DFT results

When TaPt3 (I4/mmm, No. 139) is calculated with HSE, the cell volume per atom is 15.5 A^3/atom. Experimentally, TaPt3 (Pmmn) has a volume of 15.39 Å³/atom (diffraction).

When Ni5FeCo4 (P4/mmm, No. 123) is calculated with rVV10, the electronic DOS in a window of about ±0.2 eV centered on the Fermi energy is 1.387 states/eV per atom, the spin polarisation of the electronic states near the Fermi level is -78.03 % and the highest spin moment of any atom is 2.671 Bohr magnetons.

When Ru3CoAl4 (I4/mmm, No. 139) (+1.5% (110) biaxial strain) is calculated with HSE, the electronic DOS in a window of about ±0.2 eV centered on the Fermi energy is 0.372 states/eV per atom.

We ran HSE on Ta4C3P (R-3m) and found that its cell volume per atom is 12.2 A^3/atom.

We ran WC on BaCaSnBiO6 (F-43m) and found that its electronic DOS in a window of about ±0.2 eV centered on the Fermi energy is 0.107 states/eV per atom.

We ran PBEsol+D3 on C5H7N11O6 (P-1, No. 2) (at 3 GPa) and found that its theoretical energy gap is 1.60 eV.

When Ba6NiMn (P-31c, No. 163) is calculated with PBEsol+SOC (remark: not the ground state), the electronic DOS in a window of about ±0.4 eV centered on the Fermi energy is 1.291 states/eV per atom, the highest spin moment of any atom is 3.822 Bohr magnetons and the max. abs. orbital moment on a single atom is 0.018 Bohr magnetons.

We ran optB88-vdW on a sheet of WMoS3Te (+0.8% biaxial strain in its plane) (remark: doubtful) and found that its IP is 6.01 eV.